We ran DFT (r2SCAN) on MnP-type palladium monosilicide [Pnma] and found that its volume is 14.8 Å³ per atom. In experiments on it, the volume is 14.65 Å³/atom (diffraction).

We ran MACE-MPA-0 (machine-learned potential) on BaIrIn₂ [Cmcm] (at 2 gigapascals) and found that its volume is 25.8 Å³ per atom. Experiment gives BaIrIn2 (Cmcm) at ambient pressure a volume of 25.71 Å³/atom (diffraction).

We ran DFT (LDA) on Na2ScH5 [P4/mmm] and found that its volume is 14.9 Å³ per atom.

We ran r2SCAN+D3(BJ) on Bi₂OS₂ [P4/nmm] and found that its volume is 21.7 Å³ per atom.

When AgTiSnS₄ [Imma] is calculated with DFT (PBEsol), the volume is 20.7 Å³ per atom.

We ran SevenNet-0 (machine-learned potential) on BaLaFeSbO₆ [Cm] and found that its volume is 13.9 Å³ per atom.

We ran r2SCAN+rVV10 on GeSc₄Se₇ [P-3m1] (uniaxial strain ∥ [11-20]: +2.25%) and found that its volume is 24.2 Å³ per atom.

We ran DFT (PBEsol) on KBa₂O₆Cl [R-3m] and found that its volume is 13.8 Å³ per atom.